Calculated properties

Formula & Space group & Case & Method & Remark & Result & experimental value \\
\hline
2H-SiC & P63mc & -4.5% uniaxial strain along [0001] & r²SCAN & - & length of lattice vector a 3.088 Å; unit-cell parameter c 4.820 Å; theoretical density 3.346 g/cm^3; mean distance to the closest neighbouring atom 1.843 Å; shortest C–X distance (X in the first shell) 1.843 Å; maximum first-shell bond length around carbon 1.871 Å & unstrained SiC (2H wurtzite, P63mc): density 3.2 g/cm³ (single crystal, X-ray density, X-ray diffraction); unstrained SiC (2H, P63mc): a = 3.08 Å (approximate value) \\
α-Ti & - & -1% axial strain in the [0001] direction & r²SCAN & - & calculated band gap 0.00 eV & unstrained Ti (P63/mmc): band gap 0 eV (a metal, no gap) \\
AuTe2S & Cm & - & GGA-PBEsol & - & calculated band gap 0.00 eV & - \\
trigonal SrErAu$_{2}$Ga$_{2}$ & P$\bar{3}$m1 & - & MACE-MPA-0 (machine-learned potential) & without LO-TO splitting & highest optical phonon frequency at Γ 161 cm^-1 & - \\